| Crystal | Symmetry | Case | Theory | Remark | Result | experiment |
|---|---|---|---|---|---|---|
| NbRuFeIn | F-43m | - | DFT (PBEsol) | without LO-TO splitting | top optical phonon 233 cm⁻¹ | - |
| MgNbCo$_2$ | Fm$\bar{3}$m, no. 225 | - | PET-OMat-S (machine-learned potential) | - | bulk modulus 152 GPa | - |
| Mg$_3$ZnSe$_2$Te$_2$ | R3m, no. 160 | - | DFT (PBEsol) | - | mean electron mass 0.14 electron masses | - |
| Cd2WNbN4 | P-6m2 | - | TPSS | - | reflectance at 589 nm 33.28 %; refractive index at 589 nm 3.271; extinction coefficient at 589 nm 1.169; refractive index at 193 nm 2.229; extinction coefficient at 193 nm 2.416 | - |
| Ta5W2 | C2/m | -1.5% biaxial strain in the (001) plane | r2SCAN meta-GGA | - | lattice constant a 10.17 Å; lattice constant b 3.207 Å; lattice constant c 7.409 Å; density 17.67 g/cm³; mean distance to the nearest neighbour 2.741 Å; shortest distance from W to its first shell of neighbours 2.717 Å | - |
| C$_{16}$H$_6$N$_4$O$_4$ | P2$_1$, no. 4 | P = 4.5 GPa | HSE06+D3(BJ) | - | computed band gap 1.77 eV | - |
| NaYIn$_2$I$_6$ | R3, no. 146 | - | DFT (PBEsol) | - | elastic constant C13 11.27 GPa; elastic constant C33 14.24 GPa; elastic constant C44 5.26 GPa; Poisson's ratio (Hill average) 0.385; longitudinal speed of sound in a polycrystal 2.060 km/s; transverse speed of sound in a polycrystal 0.892 km/s | - |
| n = 2 Ruddlesden–Popper Sr$_3$Ti$_2$O$_7$ | - | -1.5% equibiaxial strain in (110) | DFT (PBEsol) | - | volume 12.5 Å³ per atom | unstrained Sr3Ti2O7 (I4/mmm): volume 12.92 Å³/atom (diffraction) |
| Sr$_2$AgMg | P2$_1$/m, no. 11 | - | DFT (PBEsol) | without LO-TO splitting | top optical phonon 197 cm⁻¹ | - |
| Heusler AuAgZn$_2$ | - | - | r2SCAN meta-GGA | - | elastic constant C44 59.44 GPa; Poisson's ratio (Hill average) 0.400 | - |
| SiCP$_2$ | Pmn2$_1$, no. 31 | - | RPA@r2SCAN | - | energy of formation 0.38 eV per atom | - |
| InGaAsSb | P3m1, no. 156 | - | r2SCAN+SOC | - | density of states within about 0.2 eV of the Fermi level 0.070 states/eV per atom | - |